Relaxed structures from a DFT study of S on Ge's site in GeSi (F-43m)

They can include metastable forms and reference structures, such as a clean host or a free molecule. Learned potentials proposed many of the starting structures, and made any amorphous part.

A periodic cell (Ge26SSi27, charge -1, atomic moments summing to 0.4 μB), relaxed in r2SCAN with forces of up to 0.18 eV/Å left:
54
Lattice="-8.3202 0 8.3202 0 8.3202 8.3202 -8.3202 8.3202 0" pbc="T T T"
Ge -5.611 8.322 2.726
Ge -5.574 2.8 2.772
Ge -2.796 5.54 2.756
Ge -8.305 11.057 2.778
Ge -11.138 8.328 2.855
Si -6.965 6.935 4.149
Si -4.173 4.173 4.169
Si -9.715 9.732 4.191
Ge -5.587 5.539 5.546
Ge -13.799 8.322 5.523
Ge -2.821 8.28 5.524
Ge -2.762 2.814 5.575
Ge -8.34 8.308 5.56
Ge -5.559 11.066 5.553
Si -9.715 6.912 6.947
Si -4.193 6.915 6.945
Si -12.465 9.731 6.942
Si -6.93 4.133 6.955
Si -6.952 9.703 6.951
Si -9.698 12.545 6.957
S -0.286 7.892 8.078
Ge -8.327 5.517 8.335
Ge -11.101 8.309 8.323
Ge -5.562 8.309 8.34
Ge -8.336 11.105 8.327
Ge -2.737 11.013 8.361
Ge -13.875 11.059 8.353
Ge -11.139 13.857 8.358
Si -15.344 9.687 9.626
Si -9.707 4.136 9.732
Si -12.511 6.932 9.693
Si -6.94 6.915 9.725
Si -9.711 9.704 9.712
Si -4.184 9.699 9.749
Si -12.503 12.458 9.722
Si -6.958 12.521 9.702
Si -9.867 15.271 9.78
Ge -8.323 8.311 11.104
Ge -11.112 11.066 11.104
Ge -13.871 13.843 11.114
Ge -8.383 13.876 11.099
Si -9.718 6.916 12.472
Si -12.519 9.68 12.465
Si -6.911 9.695 12.484
Si -9.707 12.422 12.513
Si -15.261 12.456 12.481
Si -12.471 15.223 12.505
Ge -16.616 13.866 13.845
Ge -8.305 11.008 13.929
Ge -11.093 13.817 13.888
Si -15.189 15.274 15.124
Si -9.715 9.581 15.278
Si -12.466 12.421 15.274
Ge -13.879 13.872 16.596

A periodic cell (Ge26SSi27, charge -1, net moment 1 μB), relaxed in HSE06 with forces of up to 0.10 eV/Å left:
54
Lattice="-8.3202 0 8.3202 0 8.3202 8.3202 -8.3202 8.3202 0" pbc="T T T"
Ge -2.688 2.721 0.086
Ge -5.531 2.798 2.79
Ge -8.323 5.506 2.817
Ge -11.092 8.319 2.796
Si -6.941 7.004 4.094
Si -9.698 9.755 4.14
Si -4.159 4.231 4.164
Ge -2.782 2.796 5.54
Ge -5.535 5.657 5.521
Ge -8.329 8.339 5.528
Ge -8.234 2.722 5.635
Ge -11.072 5.515 5.569
Ge -13.845 8.319 5.55
Si -6.887 4.247 6.907
Si -9.708 6.959 6.934
Si -4.1 7.019 6.903
Si -6.93 9.72 6.924
Si -12.501 9.754 6.944
Si -9.712 12.511 6.929
S -0.527 7.386 7.792
Ge -5.61 2.788 8.322
Ge -13.823 5.507 8.319
Ge -2.871 5.492 8.315
Ge -8.318 5.567 8.324
Ge -11.113 8.338 8.313
Ge -5.535 8.325 8.311
Ge -8.334 11.094 8.308
Si -15.607 9.754 9.356
Si -12.549 7.006 9.702
Si -6.928 6.961 9.713
Si -9.717 9.719 9.712
Si -4.166 9.71 9.731
Si -12.529 12.439 9.717
Si -6.937 12.477 9.704
Si -9.802 15.132 9.75
Si -9.737 4.248 9.753
Ge -14.057 8.46 10.906
Ge -8.321 2.792 11.032
Ge -5.549 5.544 11.091
Ge -11.122 5.657 11.107
Ge -8.329 8.325 11.107
Ge -11.127 11.066 11.114
Si -15.243 12.441 12.432
Si -9.738 7.018 12.541
Si -12.508 9.631 12.455
Si -6.91 9.711 12.477
Si -9.704 12.4 12.537
Si -12.463 15.232 12.499
Ge -8.325 5.492 13.769
Ge -13.848 11.067 13.835
Ge -10.963 8.525 13.998
Si -15.212 15.13 15.159
Si -12.424 12.401 15.258
Si -9.212 9.67 15.749

A periodic cell (Ge26SSi27, charge -2), relaxed in HSE06:
54
Lattice="-8.3202 0 8.3202 0 8.3202 8.3202 -8.3202 8.3202 0" pbc="T T T"
Ge -2.769 0.02 2.75
Ge -5.53 2.813 2.791
Ge -8.277 5.546 2.843
Si -6.884 7.035 4.123
Si -9.702 9.749 4.131
Si -4.146 4.232 4.176
Ge -11.091 5.566 5.549
Ge -8.319 8.351 5.531
Ge -5.571 0.018 5.553
Ge -8.332 2.804 5.607
Ge -2.776 2.786 5.55
Ge -5.511 5.655 5.552
Si -6.898 4.236 6.906
Si -9.707 6.976 6.934
Si -12.513 9.746 6.943
Si -6.926 9.745 6.925
Si -9.713 12.514 6.928
Si -4.088 7.017 6.952
S -8.818 15.326 7.818
Ge -5.69 2.707 8.33
Ge -11.037 2.803 8.307
Ge -8.322 5.57 8.319
Ge -11.11 8.35 8.324
Ge -5.535 8.353 8.325
Ge -8.323 11.12 8.317
Ge -11.207 13.771 8.345
Ge -13.797 5.544 8.365
Si -15.677 9.535 9.294
Si -9.738 4.237 9.742
Si -6.932 6.969 9.709
Si -9.715 9.745 9.715
Si -4.145 9.773 9.693
Si -12.589 12.39 9.708
Si -6.927 12.508 9.714
Si -12.519 7.035 9.759
Si -9.744 15.088 9.756
Ge -8.317 2.713 10.956
Ge -13.996 8.535 10.967
Ge -5.557 5.539 11.083
Ge -11.09 5.655 11.131
Ge -8.315 8.353 11.107
Ge -11.119 11.094 11.126
Si -15.252 12.391 12.372
Si -12.436 9.642 12.523
Si -6.948 9.773 12.498
Si -9.703 12.484 12.502
Si -12.488 15.273 12.474
Si -9.688 7.016 12.553
Ge -13.834 11.092 13.841
Ge -16.616 13.768 13.752
Ge -10.917 8.499 14.045
Si -15.204 15.082 15.213
Si -12.459 12.484 15.256
Si -9.348 9.693 15.615

A periodic cell (Ge26SSi27, charge -1, net moment 3 μB), relaxed in HSE06 with forces of up to 0.12 eV/Å left:
54
Lattice="-8.3202 0 8.3202 0 8.3202 8.3202 -8.3202 8.3202 0" pbc="T T T"
Ge -5.539 2.788 2.783
Ge -8.314 5.544 2.796
Ge -11.076 8.317 2.772
Si -6.927 6.966 4.149
Si -4.153 4.193 4.168
Si -9.702 9.729 4.159
Ge -11.091 5.556 5.548
Ge -8.315 8.335 5.548
Ge -8.311 2.784 5.569
Ge -2.764 2.791 5.553
Ge -5.536 5.583 5.552
Ge -13.866 8.317 5.567
Si -6.919 4.191 6.934
Si -9.703 6.953 6.936
Si -4.137 6.967 6.942
Si -12.476 9.731 6.937
Si -6.923 9.726 6.939
Si -9.693 12.508 6.946
Ge -11.081 2.791 8.33
Ge -5.544 2.793 8.323
Ge -13.845 5.543 8.33
Ge -8.312 5.562 8.328
Ge -11.09 8.334 8.325
Ge -5.535 8.334 8.332
Ge -8.312 11.103 8.329
Ge -11.096 13.867 8.327
S -8.304 16.201 8.333
Si -9.708 4.192 9.72
Si -12.488 6.965 9.714
Si -6.922 6.951 9.72
Si -9.701 9.727 9.719
Si -4.146 9.729 9.72
Si -15.293 9.758 9.657
Si -12.48 12.491 9.714
Si -6.93 12.507 9.713
Si -9.725 15.215 9.737
Ge -8.317 2.787 11.087
Ge -11.088 5.583 11.105
Ge -8.308 8.335 11.108
Ge -13.894 8.371 11.064
Ge -11.093 11.101 11.108
Ge -13.854 13.875 11.107
Si -9.698 6.967 12.506
Si -12.473 9.709 12.488
Si -6.921 9.729 12.499
Si -15.247 12.487 12.477
Si -9.701 12.485 12.498
Si -12.473 15.292 12.488
Ge -11.052 8.372 13.911
Ge -13.854 11.1 13.867
Ge -16.63 13.867 13.863
Si -15.218 15.213 15.24
Si -9.654 9.754 15.319
Si -12.465 12.489 15.258

A periodic cell (Ge26SSi27, charge -1, net moment 1 μB), relaxed in DD-RSH-CAM:
54
Lattice="-8.3202 0 8.3202 0 8.3202 8.3202 -8.3202 8.3202 0" pbc="T T T"
Ge -5.505 5.504 0
Ge -2.681 2.72 0.085
Ge -5.532 2.794 2.789
Ge -11.09 8.321 2.795
Si -6.944 7.003 4.095
Si -9.7 9.755 4.145
Si -4.16 4.226 4.161
Ge -2.781 2.8 5.541
Ge -5.527 5.66 5.516
Ge -8.33 8.338 5.53
Ge -8.234 2.722 5.642
Ge -11.071 5.512 5.57
Ge -13.846 8.32 5.553
Si -6.882 4.254 6.905
Si -9.71 6.958 6.932
Si -4.106 7.024 6.912
Si -6.932 9.722 6.924
Si -12.496 9.753 6.943
Si -9.709 12.51 6.932
S -0.533 7.381 7.786
Ge -5.609 2.786 8.318
Ge -2.871 5.491 8.312
Ge -8.323 5.562 8.319
Ge -11.111 8.338 8.312
Ge -5.543 8.329 8.318
Ge -8.332 11.094 8.309
Si -15.612 9.749 9.351
Si -12.548 7.006 9.698
Si -6.931 6.951 9.71
Si -9.716 9.721 9.71
Si -4.163 9.712 9.729
Si -12.533 12.441 9.719
Si -6.936 12.473 9.705
Si -9.799 15.133 9.747
Si -9.74 4.255 9.758
Ge -14.06 8.459 10.903
Ge -8.326 2.79 11.033
Ge -5.545 5.55 11.095
Ge -11.127 5.661 11.114
Ge -8.322 8.329 11.099
Ge -11.124 11.069 11.112
Ge -8.322 13.823 11.136
Si -15.242 12.443 12.428
Si -9.729 7.023 12.535
Si -12.511 9.636 12.452
Si -6.911 9.712 12.48
Si -9.702 12.399 12.539
Si -12.458 15.233 12.504
Ge -8.328 5.49 13.769
Ge -13.85 11.071 13.838
Ge -10.964 8.522 13.997
Si -15.214 15.132 15.162
Si -12.422 12.4 15.26
Si -9.207 9.659 15.754

A periodic cell (Ge26SSi27, charge -2), relaxed in DD-RSH-CAM:
54
Lattice="-8.3202 0 8.3202 0 8.3202 8.3202 -8.3202 8.3202 0" pbc="T T T"
Ge -5.529 2.816 2.792
Ge -8.277 5.548 2.845
Si -6.884 7.039 4.121
Si -9.703 9.748 4.132
Si -4.145 4.233 4.177
Ge -8.319 8.351 5.532
Ge -8.332 2.796 5.614
Ge -2.775 2.788 5.552
Ge -11.09 5.566 5.55
Ge -5.509 5.659 5.551
Si -6.896 4.237 6.905
Si -9.706 6.975 6.935
Si -12.512 9.745 6.943
Si -6.926 9.746 6.925
Si -9.712 12.517 6.929
Si -4.086 7.02 6.953
S -8.824 15.323 7.811
Ge -5.693 2.701 8.33
Ge -11.03 2.795 8.307
Ge -8.321 5.568 8.32
Ge -11.109 8.35 8.324
Ge -5.536 8.354 8.325
Ge -8.323 11.121 8.317
Ge -11.206 13.772 8.346
Ge -13.796 5.546 8.364
Si -15.689 9.529 9.282
Si -9.739 4.237 9.743
Si -6.933 6.968 9.708
Si -9.715 9.746 9.715
Si -4.147 9.774 9.693
Si -12.591 12.388 9.708
Si -6.928 12.509 9.714
Si -12.521 7.039 9.759
Si -9.742 15.096 9.755
Ge -8.317 2.707 10.953
Ge -14.005 8.543 10.957
Ge -5.557 5.539 11.083
Ge -11.09 5.659 11.133
Ge -2.772 8.34 11.07
Ge -8.315 8.354 11.106
Ge -11.119 11.094 11.127
Si -15.252 12.389 12.371
Si -12.438 9.64 12.522
Si -6.947 9.774 12.496
Si -9.703 12.482 12.505
Si -12.487 15.272 12.474
Si -9.688 7.019 12.554
Ge -13.833 11.092 13.841
Ge -16.616 13.769 13.752
Ge -5.571 8.338 13.871
Ge -10.913 8.504 14.048
Si -15.205 15.089 15.215
Si -12.456 12.481 15.257
Si -9.336 9.675 15.626

A periodic cell (Ge26SSi27), relaxed in DD-RSH-CAM:
54
Lattice="-8.3202 0 8.3202 0 8.3202 8.3202 -8.3202 8.3202 0" pbc="T T T"
Ge -2.754 2.73 0.028
S -8.311 8.294 0.018
Ge -0.025 2.749 2.752
Ge -2.788 5.54 2.76
Ge -5.568 8.288 2.752
Si -4.176 4.162 4.145
Si -6.963 6.927 4.149
Si -9.733 9.71 4.157
Ge -2.775 2.794 5.544
Ge -5.564 5.54 5.532
Ge -8.337 8.32 5.538
Ge -5.547 11.073 5.54
Ge -8.299 2.728 5.57
Ge -2.748 8.263 5.575
Si -6.941 4.168 6.928
Si -9.72 6.932 6.921
Si -4.182 6.914 6.94
Si -12.48 9.711 6.907
Si -6.947 9.709 6.926
Si -9.71 12.513 6.931
Ge -5.567 2.749 8.291
Ge -8.33 5.546 8.312
Ge -2.798 5.541 8.339
Ge -11.102 8.32 8.305
Ge -5.562 8.317 8.314
Ge -8.334 11.098 8.307
Si -9.712 4.168 9.703
Si -12.489 6.927 9.679
Si -6.939 6.93 9.703
Si -15.278 9.721 9.678
Si -9.715 9.708 9.695
Si -4.192 9.713 9.715
Si -12.5 12.451 9.706
Si -6.964 12.524 9.678
Si -9.849 15.278 9.785
Ge -5.562 5.52 11.08
Ge -8.328 8.316 11.081
Ge -2.84 8.326 11.13
Ge -11.102 11.073 11.094
Ge -5.581 11.123 11.065
Ge -8.37 13.877 11.083
Si -9.699 6.914 12.463
Si -12.473 9.685 12.488
Si -6.928 9.711 12.454
Si -9.711 12.449 12.491
Si -15.256 12.452 12.464
Si -12.489 15.214 12.471
Ge -5.509 8.325 13.803
Ge -16.618 13.864 13.849
Ge -11.095 13.839 13.864
Si -15.166 15.276 15.121
Si -12.467 12.448 15.25
Si -9.658 9.658 15.312
Ge -13.872 13.873 16.595

A periodic cell (Ge26SSi27, charge -1, net moment 3 μB), relaxed in DD-RSH-CAM:
54
Lattice="-8.3202 0 8.3202 0 8.3202 8.3202 -8.3202 8.3202 0" pbc="T T T"
Ge -5.539 2.787 2.784
Ge -8.313 5.544 2.795
Ge -11.074 8.318 2.769
Si -4.153 4.193 4.168
Si -6.927 6.967 4.15
Si -9.701 9.73 4.16
Ge -11.09 5.554 5.549
Ge -8.315 8.335 5.549
Ge -8.311 2.781 5.572
Ge -2.764 2.79 5.553
Ge -5.536 5.583 5.551
Ge -13.868 8.319 5.569
Si -6.919 4.192 6.933
Si -9.703 6.953 6.936
Si -4.137 6.968 6.942
Si -12.475 9.731 6.938
Si -6.923 9.727 6.939
Si -9.692 12.508 6.946
Ge -11.078 2.788 8.331
Ge -5.547 2.79 8.322
Ge -13.846 5.543 8.331
Ge -8.312 5.562 8.328
Ge -11.089 8.334 8.326
Ge -5.536 8.334 8.332
Ge -8.311 11.102 8.329
Ge -11.096 13.867 8.326
S -8.304 16.222 8.333
Si -9.708 4.193 9.72
Si -12.488 6.966 9.713
Si -6.922 6.952 9.72
Si -9.701 9.727 9.719
Si -4.147 9.73 9.719
Si -15.297 9.752 9.653
Si -12.481 12.49 9.714
Si -6.93 12.507 9.713
Si -9.719 15.219 9.73
Ge -8.317 2.784 11.084
Ge -11.088 5.583 11.106
Ge -8.309 8.335 11.107
Ge -13.896 8.37 11.062
Ge -11.094 11.099 11.108
Ge -13.855 13.873 11.107
Si -9.698 6.968 12.505
Si -12.473 9.708 12.488
Si -6.922 9.729 12.498
Si -15.247 12.485 12.476
Si -9.7 12.483 12.499
Si -12.473 15.291 12.488
Ge -11.05 8.371 13.912
Ge -13.853 11.099 13.867
Ge -16.631 13.867 13.863
Si -15.225 15.217 15.246
Si -9.65 9.749 15.324
Si -12.464 12.488 15.259
